First-principles data

According to MACE-MPA-0 (machine-learned potential), rhombohedral CdPbSe2 (space group No. 166) (at 1 GPa) has a volume of 26.1 Å³ per atom. At the GFN1-xTB (tight binding) level, rhombohedral AlB5N6 (space group No. 155) (-2% biaxial strain in the (0001) plane) shows a volume of 10.0 Å³ per atom. According to MACE-MPA-0 (machine-learned potential), tetragonal Lu2MgO6Ti (space group No. 123) has a volume of 11.2 Å³ per atom. According to PET-OMat-S (machine-learned potential), trigonal GeSn2Te3 (space group No. 164) has a volume of 30.8 Å³ per atom. At the PBEsol level, In2B2P3Sb (space group Cmm2) shows a volume of 19.2 Å³ per atom. According to PBE, alpha-N4Si3 has a volume of 10.7 Å³ per atom. In the lab, it shows a volume of 10.49 Å³/atom (diffraction). At the PBE level, GaAlO3 (space group R3c) (-1% biaxial strain in the (0001) plane) shows a volume of 9.3 Å³ per atom. At the PBEsol level, Ba2Hf2P3F3 (space group P-6m2) shows a volume of 21.9 Å³ per atom. According to PET-OMat-S (machine-learned potential), tetragonal ordered Ta0.5Nb0.5S4 (space group No. 89) has a volume of 18.6 Å³ per atom. According to PBEsol, trigonal Au2CuSn3 (space group No. 164) (+1.5% uniaxial strain along [0001]) has a volume of 21.2 Å³ per atom. According to r²SCAN, orthorhombic PdPtSi2 (space group No. 31) (-3% uniaxial strain along [010]) has a volume of 14.8 Å³ per atom. At the CHGNet 0.3.0 (machine-learned potential) level, monoclinic ordered Si0.5Ge0.5O2 (space group No. 4) (+3% biaxial strain in the (001) plane) shows a volume of 16.7 Å³ per atom. At the BLYP level, cubic O6Pb2SnTi (space group No. 225) shows a volume of 13.8 Å³ per atom. According to PBEsol, orthorhombic CaO3Ti has a volume of 11.0 Å³ per atom. In the lab, it shows a volume of 11.17 Å³/atom (diffraction). According to PBE+U, Rb4VO4 (space group P-1) has a volume of 22.2 Å³ per atom. At the Tersoff (force field) level, Si3C (space group P3m1) (+0.8% biaxial strain in the (0001) plane) shows a volume of 15.1 Å³ per atom. According to MACE-MPA-0 (machine-learned potential), NaCa2Sb3O10 (space group P4/mmm) has a volume of 14.5 Å³ per atom. At the PBE level, tetragonal CoFeNi5Pt (space group No. 123) (+2.4% uniaxial strain along [110]) shows a volume of 11.8 Å³ per atom. At the LDA level, tetragonal CdO2Sn (space group No. 99) (at 2 GPa) shows a volume of 15.2 Å³ per atom. According to PBEsol, hexagonal AuCdNd (space group No. 194) has a volume of 22.5 Å³ per atom. According to LDA, HfTaO4 (space group P21/c) has a volume of 11.7 Å³ per atom. According to PBEsol, orthorhombic GeSi3TaTi3 (space group No. 25) has a volume of 14.9 Å³ per atom. According to PBEsol, rhombohedral AgCrSe2 (space group No. 160) (spins alternating (10-10) planes) has a volume of 20.0 Å³ per atom. In the lab, AgCrSe2 (R3m) shows a volume of 20.66 Å³/atom (4 K, diffraction). At the MACE-MPA-0 (machine-learned potential) level, tetragonal CHf3N3Ti (space group No. 107) shows a volume of 11.3 Å³ per atom. According to PBEsol, PbBeSSe (space group Pmm2) has a volume of 23.5 Å³ per atom. According to LDA, tetragonal ordered Sn0.5Ge0.5S (space group No. 123) has a volume of 21.1 Å³ per atom. According to EAM (force field), monoclinic ordered W0.625Mo0.375 (space group No. 3) (at 12 GPa) has a volume of 15.2 Å³ per atom. According to PET-OMat-S (machine-learned potential), layered perovskite Sr2MoO4 (space group I4/mmm) (+1.2% uniaxial strain along [100]) has a volume of 15.0 Å³ per atom. According to PET-OMAD-S+D3(BJ) (machine-learned potential), Mg2SiO4 (space group Fd-3m) has a volume of 9.3 Å³ per atom. Experimentally, Mg2SiO4 (Fd-3m) has a volume of 9.36 Å³/atom (diffraction). At the optB88-vdW level, rhombohedral Hg6SeTe6Zn (space group No. 160) (+2% uniaxial strain along [0001]) shows a volume of 35.0 Å³ per atom. According to PBE, triclinic Na4O5Te (space group No. 2) (-2.4% biaxial strain in the (100) plane) has a volume of 12.3 Å³ per atom. Experimentally, unstrained Na4O5Te (P-1) has a volume of 11.88 Å³/atom (diffraction). According to revPBE, orthorhombic PbSeTeZn (space group No. 69) has a volume of 31.1 Å³ per atom.